At the PET-OMat-S+D3(BJ) (machine-learned potential) level, Te2Se (R3m) shows a volume of 29.4 Å³ per atom.
In experiments on In2Si2O7 (C2/m), the volume is 11.89 Å³/atom (300 K, diffraction). At the r²SCAN+rVV10 level, In2Si2O7 (Fd-3m) shows a volume of 9.5 Å³ per atom.
According to PBEsol, In3GaAs2Sb2 (C2/m) has a volume of 23.9 Å³ per atom.
At the r2SCAN level, W4Pt (R-3m) shows a volume of 15.9 Å³ per atom.